Simulation summary

At the PET-OMat-S (machine-learned potential) level, Ge3N4 [P31c] (remark: without LO-TO splitting) shows a highest zone-center phonon of 850 cm⁻¹. In the lab, Ge3N4 (Fd-3m) shows a highest zone-centre phonon of 854 cm⁻¹ (polycrystal, Raman). According to DFT-PBE, MgSrCl4 [Cmc2_1, #36] (remark: without LO-TO splitting) has a highest zone-center phonon of 301 cm⁻¹. At the DFT-PBEsol level, 1T-platinum ditelluride (-1.5% (10-10) biaxial strain) (remark: without LO-TO splitting) shows a highest zone-center phonon of 179 cm⁻¹. According to PET-MAD-S 1.6 (machine-learned potential), Zr2GeSn [P3m1, #156] (remark: without LO-TO splitting) has a highest zone-center phonon of 276 cm⁻¹.